Crystal & Symmetry & Theory & Volume per atom [Å³ per atom] & measured \\
\hline
α-PbO2-type titanium dioxide & - & DFT-r2SCAN & 10.2 & TiO2 (P42/mnm): volume 10.41 Å³/atom (diffraction) \\
orthorhombic ReRu$_6$Ga$_5$ & Cmmm & DFT-r2SCAN & 13.6 & - \\
TaGe2 & P6222 & DFT-r2SCAN & 16.0 & volume 15.79 Å³/atom (diffraction) \\
HfTiN2 & R-3m & DFT-PBEsol & 10.4 & - \\
trigonal RbBa$_2$Bi$_3$O$_9$ & P$\bar{3}$m1 & DFT-r2SCAN & 16.1 & - \\
MgInGaO4 & R3m & DFT-HSE06 & 11.6 & - \\
rhombohedral Ba$_{24}$Sr$_7$CaO$_{32}$ & R3m & r²SCAN0 & 20.1 & - \\
triclinic Y$_{36}$W$_5$SeO$_{72}$ & P$\bar{1}$ & DFT-r2SCAN & 13.4 & - \\